Simulation summary

In experiments on unstrained ZrO2 (Pca21), the volume is 11.28 Å³/atom (diffraction). Within PET-OMat-S (machine-learned potential), orthorhombic ZrO₂ (No. 29) (-0.5% equibiaxial strain in (010)) is found to have a volume of 12 Å3/atom.

tetragonal Ba₂Sr₂Ca₄Si₃Ge (No. 107) was studied in hybrid DFT (HSE06), where its ΔHf equals -0.5 eV per atom.

orthorhombic Cu₂CdSiSe₄ (No. 31) (+3% uniaxial deformation along [010]) was studied in SevenNet-l3i5 (machine-learned potential), where its elastic strain energy equals 3.289 meV atom⁻¹ and its uniaxial normal stress (compression negative) equals 1.541 GPa.

Li2SnGeSe3S (Cm) (-0.8% biaxial strain in the (100) plane) was studied in DFT (r2SCAN), where its calculated band-gap energy equals 1.8 eV.

monoclinic Cd₂HgZnS₄ (No. 8) was studied in WC, where its volume equals 24 Å3/atom.

monoclinic PbGeO₄ (No. 14) was studied in DFT (r2SCAN) (remark: doubtful: the cell and its end members may not have kept one structure), where its ΔE_mix vs. Pa-3 PbO₂ and Pa-3 GeO₂ equals -2.222 meV atom⁻¹.

Within MACE-MPA-0 (machine-learned potential), BaCuSn3 (I4mm) (+0.5% biaxial strain in the (100) plane) is found to have an elastic strain energy of 0.217 meV atom⁻¹ and a mean biaxial stress (tension positive) of 0.250 GPa.

Within DFT (r2SCAN), trigonal In₂GaN₂As (No. 156) (+4.5% shear deformation between [1-100] and [11-20]) is found to have an average nearest-neighbor distance of 2.130 angstrom, a smallest first-neighbour distance of indium of 2.168 angstrom and a distance from In to its farthest first-shell neighbor of 2.242 angstrom.

rhombohedral KAuH₂ (No. 166) was studied in hybrid DFT (HSE06), where its density ρ equals 4.355 g/cm^3, its average nearest-neighbor distance equals 1.924 angstrom, its a equals 4.525 angstrom, its unit-cell edge length c equals 15.36 angstrom and its avg. NN distance at the K site (6 neighbors) equals 2.769 angstrom.

orthorhombic Hf₃WO₈ (No. 71) was studied in DFT-PBEsol, where its lowest zone-center optical phonon frequency (negative if imaginary) equals 32.91 cm^-1.

Within DFT (r2SCAN), palmierite-type Ba3Nb2O8 (R-3m) (-2% biaxial strain in the (10-10) plane) (remark: doubtful: two programs disagree under PBEsol) is found to have a smallest first-neighbour distance of barium of 2.520 angstrom.

cubic ordered Cd₀.₂₅Zn₀.₇₅Se (No. 215) was studied in PET-MAD-S 1.6 (machine-learned potential), where its direction-averaged lattice contribution to the thermal conductivity at 300 K equals 9.265 W m-1 K-1 and its orientation-averaged phonon thermal conductivity at 300 K for isotopically pure material equals 9.575 W m-1 K-1.

cubic CrAu₃ (No. 221) was studied in DFT-PBEsol (remark: not the ground state), where its volume equals 17 Å3/atom.

Experiment gives unstrained SnCu (P63/mmc) a volume of 19.33 Å³/atom (diffraction). NiAs-type SnCu (-1.2% equibiaxial strain in (10-10)) was studied in TM, where its volume equals 18 Å3/atom.

Within DFT (r2SCAN), cubic Sc₂C (No. 227) is found to have a N(E) within ~0.4 eV of EF of 0.650 states/eV per atom.

hexagonal MgGeSe₂ (No. 186) was studied in DFT (LDA), where its ΔHf equals -0.6 eV per atom.

Within DFT-PBEsol, monoclinic Fe₂Co₃Ni (No. 12) is found to have a lowest zone-center optical phonon frequency (negative if imaginary) of 147.1 cm^-1.

Within MGGAC, rhombohedral CsK₂CeCl₆ (No. 146) is found to have a largest local spin magnetic moment μ_spin of 1.045 Bohr magnetons.

Within optB86b-vdW, monoclinic ordered Sn₀.₄Ge₀.₆ (No. 12) is found to have a N(E) within ~0.2 eV of EF of 0.051 states/eV per atom.

monoclinic ordered Ga₀.₂₅Al₀.₇₅N (No. 12) (-0.5% equibiaxial strain in (001)) was studied in DFT (r2SCAN), where its distance from Ga to its farthest first-shell neighbor equals 2.077 angstrom and its strain component in the direction normal to (001) equals 0.303 %.

Within DFT (r2SCAN), CdTe (+4.5% shear deformation between [001] and [110]) is found to have an elastic strain energy of 4.424 meV atom⁻¹ and a τ_shear of 0.893 GPa.

Within MACE-MPA-0 (machine-learned potential), CsKIn2O2 (Cm) is found to have a lowest zone-center optical phonon frequency (negative if imaginary) of 42.69 cm^-1.

hexagonal ZrCuSn (No. 187) was studied in SCAN, where its calculated band-gap energy equals 0.0 eV.

orthorhombic HGaO₂ (No. 36) was studied in r²SCAN+rVV10, where its maximum zone-centre phonon frequency ω_max of the modelled cell equals 3191 cm^-1.

Within PET-MAD-S 1.6 (machine-learned potential), tetragonal Au₂Cu (No. 129) is found to have a lowest zone-center optical phonon frequency (negative if imaginary) of 43.78 cm^-1.

Within hybrid DFT (HSE06), HP3-SiS₂ (-1.5% uniaxial deformation along [001]) is found to have a calculated band-gap energy of 4.2 eV.

orthorhombic InGa₂AlP₄ (No. 38) was studied in PET-OMat-S (machine-learned potential), where its volume equals 22 Å3/atom.

cubic TiNiPtAl (No. 216) was studied in PET-OMat-S (machine-learned potential) (remark: without LO-TO splitting), where its highest phonon wavenumber at q = 0 (without LO–TO splitting) equals 289 cm^-1.

Within r²SCAN+rVV10, monoclinic IrMnTe₄ (No. 10) is found to have a ΔHf of -0.3 eV per atom.

tetragonal RbCd₄P₂As (No. 123) was studied in DFT-PBEsol, where its lowest zone-center optical phonon frequency (negative if imaginary) equals 37.54 cm^-1.

Within hybrid DFT (HSE06), hexagonal TiMoCAs (No. 187) is found to have a calculated band-gap energy of 0.0 eV.

Within DFT-PBEsol, B3 BeSe is found to have a direction-averaged lattice contribution to the thermal conductivity at 300 K of 110.4 W m-1 K-1 and an orientation-averaged phonon thermal conductivity at 300 K for isotopically pure material of 270.6 W m-1 K-1.